RbHgScF6 (space group P312) by LDA => mean electronic relative permittivity 2.285, long-wavelength refractive index (mean over directions) 1.512, birefringence (extraordinary less ordinary index) -0.129
Zn4In3HgAl4 (space group I4mm) by rev-vdW-DF2 (remark: doubtful: it includes the strain energy of another functional's geometry) => energy of formation 0.06 eV/atom
ordered AlAs0.5Sb0.5 (space group #115), (001)-plane biaxial strain: -2.4% by WC => calculated band gap 0.62 eV
HfW2Si2C5 (space group R3m) by HSE06 => volume 12.4 Å³/atom
RbAgC2 (space group #123) by rMS-RPBEl => volume 29.6 Å³/atom
Mo2P3 (space group #187), (0001)-plane biaxial strain: +0.75% by HISS => volume 15.2 Å³/atom
ScCu2Ga (space group #123) by HSE06 => density of states within about 0.2 eV of the Fermi level 0.321 states/eV per atom, mean Fermi velocity 6.425 10⁵ m/s, shear modulus (Hill average) 23.42 GPa, Young's modulus (Hill average) 64.76 GPa, elastic constant C11 117.8 GPa, elastic constant C12 65.26 GPa
Zr2Ir3Cd2 (space group #166), -1.2% [1-100] uniaxial strain by PBEsol => lowest optical phonon at the zone centre (negative if imaginary) 70.69 cm⁻¹
Mn2FeIn (space group F-43m) by PBEsol (remark: not the ground state) => volume 13.6 Å³/atom
Nb4V2Mo3 (space group #164) by TPSS => density of states within about 0.2 eV of the Fermi level 1.002 states/eV per atom
Cd2HgZn2Se5 (space group R3m), on the lattice of Cd2HgZn2S5 by optB86b-vdW => calculated band gap 0.31 eV
NbSi2C3 (space group #44) by HSE06 => bulk modulus 216 GPa
MoO2 (molybdenum dioxide) (space group #160) by HSE06+D3(BJ) => volume 10.8 Å³/atom; vs measured: MoO2 (P21/c): volume 10.83 Å³/atom (diffraction)
SrMgPdGe2 (space group #119) by r2SCAN => energy of formation -0.65 eV/atom
LiAgAl2TeSe3 (space group Cm) by r2SCAN => volume 25.2 Å³/atom
Ba2CuPtGe6 (space group Amm2) by LDA => energy of formation -0.56 eV/atom
Zn4Te3Se (space group Amm2) by r2SCAN+D3(BJ)-ATM => energy of formation -0.54 eV/atom
Ta2CN (space group #156) by PBEsol (remark: without LO-TO splitting) => top optical phonon 689 cm-1
HfNiCuIn (space group #216), (001)-plane biaxial strain: -3% by r2SCAN (remark: without LO-TO splitting) => top optical phonon 194 cm-1
LiSbTe2 (space group #166) by HSE06 => calculated band gap 1.13 eV
NiCuAl2 (space group Cm) by optB86b-vdW (remark: doubtful: it includes the strain energy of another functional's geometry) => energy of formation -0.39 eV/atom
LiPt2Au9 (space group #164) by HSE06 => lowest optical phonon at the zone centre (negative if imaginary) 40.58 cm⁻¹
Be3ZnSeTe3 (space group Pm) by HSE06 => calculated band gap 2.29 eV
Hg2MgSe2Te (space group #71) by PBEsol => energy of formation -0.38 eV/atom